Simulation summary

- monoclinic InHCl$_2$ (space group P2$_1$/m): rev-vdW-DF2 volume 26.2 Å³/atom
- tetragonal MgIn$_2$S$_4$ (space group I422), at 4 GPa: LDA volume 20.2 Å³/atom; vs measured: MgIn2S4 (Fd-3m) at ambient pressure: volume = 21.80 Å³/atom (diffraction)
- tetragonal Nb$_2$VPd$_{12}$ (space group I4/m): r²SCAN volume 15.0 Å³/atom
- orthorhombic Sc$_6$Zn$_5$Si (space group Cmmm): N12 volume 17.8 Å³/atom
- orthorhombic InGa$_5$N$_3$As$_3$ (space group Pmm2): MS1 volume 17.4 Å³/atom
- trigonal ordered Nb$_{0.5}$Ta$_{0.5}$S$_{1.25}$Se$_{0.75}$ (space group P3m1), at 3 GPa: r2SCAN+D3(BJ) volume 19.1 Å³/atom
- monoclinic CoRu$_5$Sn$_6$ (space group C2/m): SevenNet-l3i5 (machine-learned potential) volume 19.4 Å³/atom
- monoclinic Co$_2$PdNi$_3$ (space group P2/m): MACE-MPA-0 (machine-learned potential) volume 11.8 Å³/atom